crystal	symmetry	system	observed	functional	remark	result
rock-salt YBi	Fm$\bar{3}$m, no. 225	-	a = 6.261 Å	PBEsol	without dispersion, so weakly bound layers or chains may lie too far apart	lattice constant a 6.239 Å
AlN with 16.7% cation-site Y doping in the layered-hexagonal (h-BN-type) phase, layers held planar	-	in-plane lattice fixed to that of wurtzite (0001) at 0% biaxial strain, one Al$_{40}$Y$_{8}$N$_{48}$ special quasirandom structure	-	PBEsol	not checked against measurements	lattice constant a 3.230 Å; lattice constant c 4.628 Å
wurtzite ZnO doped with Al (12.5% of cation sites), charge-compensated by cation vacancies (6.25% of cation sites)	-	cell and ions relaxed to zero stress, single Zn$_{39}$Al$_{6}$O$_{48}$ SQS cell	-	r2SCAN	not checked against measurements	lattice constant a 3.215 Å; lattice constant c 5.158 Å
padmaite (BiPdSe)	-	-	a = 6.432 Å	r2SCAN	-	lattice constant a 6.498 Å
wz-ZnO with a cation-site Cd concentration of 4.17%	-	cell and ions relaxed to zero stress, single Zn$_{46}$Cd$_{2}$O$_{48}$ SQS cell	-	LDA	not checked against measurements	lattice constant a 3.202 Å; lattice constant c 5.173 Å
layered hexagonal (held flat) GaN with Sc on 20.8% of the cation sites	-	stress-free, one quasi-random Ga38Sc10N48 cell	-	PBEsol	-	lattice constant a 3.400 Å; lattice constant c 4.588 Å
polar orthorhombic (Pca21) HfO2 with Si on 12.5% of the cation sites, with the dopants filling adjacent cation planes in turn, normal to the polar phase's a axis	-	stress-free, Hf28Si4O64 cell	-	r2SCAN	not checked against measurements	lattice constant a 5.194 Å; lattice constant b 4.983 Å; lattice constant c 5.036 Å
Ti$_{3}$Pd$_{5}$	P4/mmm, no. 123	-	a = 3.263, c = 11.436 Å (tetragonal tP8)	r2SCAN	the lattice has imaginary phonons at 295 K in one or more functionals	lattice constant a 3.275 Å; lattice constant c 11.454 Å
GaN with 2.08% cation-site B doping in the layered-hexagonal (h-BN-type) phase, layers held planar	-	cell and ions relaxed to zero stress, single Ga$_{47}$BN$_{48}$ SQS cell	-	r²SCAN+rVV10	not checked against measurements	lattice constant a 3.276 Å; lattice constant c 4.774 Å
wurtzite ZnO with Ca on 16.7% of the cation sites	-	stress-free, one quasi-random Zn40Ca8O48 cell	-	PBEsol	not checked against measurements	lattice constant a 3.316 Å; lattice constant c 5.245 Å
Hf-substituted Al$_{0.67}$Sc$_{0.33}$N in the zinc blende structure, 12.5% of cation sites, charge-balanced by empty cation sites (4.17% of cation sites)	-	cell and ions relaxed to zero stress, single Al$_{24}$Sc$_{16}$Hf$_{6}$N$_{48}$ SQS cell	-	LDA	not checked against measurements	lattice constant a 4.580 Å
La$_{2}$InSi$_{2}$	Pbam, no. 55	lattice parameters ordered b > a > c	a = 7.62, b = 14.944, c = 4.421 Å (single crystal, single-crystal XRD, on the paper's own axes)	r2SCAN	-	lattice constant a 7.708 Å; lattice constant b 14.976 Å; lattice constant c 4.442 Å